Na2KS3 (Amm2, No. 38), under uniaxial strain of +1.5% in the [100] direction by PET-OMAD-S (machine-learned potential) → volume 25 Å³ per atom
stishovite (silica) by PET-MAD-S 1.6 (machine-learned potential) → volume 8 Å³ per atom; vs observed: volume = 7.75 Å³/atom (diffraction)
YSc2N3 (Immm, No. 71), under uniaxial strain of +1% in the [100] direction by DFT-PBEsol → volume 12 Å³ per atom
ordered MoS0.75Se0.75Te0.5 (P3m1, No. 156), under biaxial strain of +2.4% in the (0001) plane by PBE+D3(BJ) → volume 20 Å³ per atom